DFT results

crystal & space group & measured & theory & remark & result \\
\hline
MgP₄O₈ & No. 2 & - & MACE-MPA-0 (machine-learned potential) & - & shear modulus (Hill average) 17.85 GPa; Young's modulus (Hill average) 43.65 GPa; Poisson's ratio (Hill average) 0.223; longitudinal speed of sound in a polycrystal 4.559 km/s; transverse speed of sound in a polycrystal 2.724 km/s; elastic Debye temperature 366.7 K \\
BaTiN₂ & No. 129 & - & PET-OMAD-S (machine-learned potential) & - & shear modulus (Hill average) 48.67 GPa; Young's modulus (Hill average) 126.7 GPa; elastic constant C11 173.9 GPa; elastic constant C12 135.3 GPa; elastic constant C13 63.91 GPa; elastic constant C33 128.9 GPa \\
TiNbCN & No. 123 & TiNbCN (alloy, Fm-3m): Young's modulus = 460 GPa (sound velocity) & PET-OMAD-S (machine-learned potential) & - & shear modulus (Hill average) 158.6 GPa; Young's modulus (Hill average) 400.1 GPa; elastic constant C11 486.2 GPa; elastic constant C12 213.9 GPa; elastic constant C13 132.0 GPa; elastic constant C33 586.7 GPa \\
RbCu₃TeSe & No. 156 & - & MACE-MPA-0 (machine-learned potential) & - & shear modulus (Hill average) 7.43 GPa; Young's modulus (Hill average) 19.54 GPa; elastic constant C11 29.83 GPa; elastic constant C12 11.38 GPa; elastic constant C13 12.40 GPa; elastic constant C33 26.47 GPa \\
Sr₂HfPtO₆ & No. 12 & - & DFT-PBEsol & doubtful: two programs disagree under PBEsol & shear modulus (Hill average) 54.55 GPa; Young's modulus (Hill average) 148.6 GPa; Poisson's ratio (Hill average) 0.362; longitudinal speed of sound in a polycrystal 5.488 km/s; transverse speed of sound in a polycrystal 2.551 km/s; elastic Debye temperature 365.9 K \\
Al2Ga3N3O3 & Pmm2 & - & DFT-PBEsol & - & shear modulus (Hill average) 50.12 GPa; Young's modulus (Hill average) 131.8 GPa; highest zone-centre vibration of the computed cell 854.3 cm⁻¹; energy of mixing from Al5N3O3 and Ga5N3O3 in the Pmm2 structure 25.08 meV/atom; Poisson's ratio (Hill average) 0.315; longitudinal speed of sound in a polycrystal 6.439 km/s \\
AlGa3O6 & Cm & - & PET-OMAD-S (machine-learned potential) & - & shear modulus (Hill average) 82.28 GPa; Young's modulus (Hill average) 212.5 GPa; highest zone-centre vibration of the computed cell 749.5 cm⁻¹; energy of mixing from Ga2O3 and Al2O3 in the C2/m structure 16.32 meV/atom; Poisson's ratio (Hill average) 0.291; longitudinal speed of sound in a polycrystal 7.236 km/s \\
HfNb2AlC4 & Pmmm & - & PET-OMAD-S (machine-learned potential) & - & shear modulus (Hill average) 171.6 GPa; Young's modulus (Hill average) 421.3 GPa; Poisson's ratio (Hill average) 0.227; longitudinal speed of sound in a polycrystal 7.658 km/s; transverse speed of sound in a polycrystal 4.549 km/s; elastic Debye temperature 674.4 K \\
GeTi2SiSb2 & P-4m2 & - & PET-OMat-S (machine-learned potential) & - & shear modulus (Hill average) 77.63 GPa; Young's modulus (Hill average) 186.8 GPa; elastic constant C11 167.7 GPa; elastic constant C12 75.08 GPa; elastic constant C13 59.62 GPa; elastic constant C33 222.4 GPa \\
ordered Ga₀.₇₅Al₀.₂₅P₀.₅Sb₀.₅ & No. 160 & - & PET-OMat-S (machine-learned potential) & - & shear modulus (Hill average) 31.96 GPa; Young's modulus (Hill average) 80.44 GPa; elastic constant C11 98.55 GPa; elastic constant C12 33.16 GPa; elastic constant C13 30.49 GPa; elastic constant C33 115.3 GPa \\
ordered In₁.₅Al₀.₅O₃ & No. 187 & - & MACE-MPA-0 (machine-learned potential) & - & shear modulus (Hill average) 62.46 GPa; Young's modulus (Hill average) 166.2 GPa; elastic constant C11 246.0 GPa; elastic constant C12 155.3 GPa; elastic constant C13 105.5 GPa; elastic constant C33 249.0 GPa \\
ordered In₀.₇₅Ga₀.₂₅Sb₀.₂₅As₀.₇₅ & No. 38 & - & SOGGA11 & - & shear modulus (Hill average) 18.90 GPa; Young's modulus (Hill average) 50.85 GPa; Poisson's ratio (Hill average) 0.345; Vickers hardness (empirical estimate) 2.854 GPa; longitudinal speed of sound in a polycrystal 3.829 km/s; transverse speed of sound in a polycrystal 1.861 km/s \\
Sc2Ru3In & Cmmm & - & PET-MAD-S 1.6 (machine-learned potential) & - & shear modulus (Hill average) 67.90 GPa; Young's modulus (Hill average) 176.8 GPa; Poisson's ratio (Hill average) 0.301; longitudinal speed of sound in a polycrystal 5.266 km/s; transverse speed of sound in a polycrystal 2.807 km/s; elastic Debye temperature 368.1 K \\
La2CSe & P63/mmc & - & PET-OMAD-S (machine-learned potential) & - & shear modulus (Hill average) 29.25 GPa; Young's modulus (Hill average) 78.30 GPa; elastic constant C11 115.8 GPa; elastic constant C12 71.12 GPa; elastic constant C13 63.51 GPa; elastic constant C33 103.1 GPa \\
Mg₂AsN₃ & No. 36 & - & PET-OMat-S (machine-learned potential) & - & shear modulus (Hill average) 71.84 GPa; Young's modulus (Hill average) 181.2 GPa; Poisson's ratio (Hill average) 0.261; longitudinal speed of sound in a polycrystal 7.750 km/s; transverse speed of sound in a polycrystal 4.408 km/s; elastic Debye temperature 630.4 K \\
Ga₇Sb₅As₂ & No. 160 & - & PET-MAD-S 1.6 (machine-learned potential) & - & shear modulus (Hill average) 32.51 GPa; Young's modulus (Hill average) 81.04 GPa; elastic constant C11 101.6 GPa; elastic constant C12 32.29 GPa; elastic constant C13 24.65 GPa; elastic constant C33 112.7 GPa \\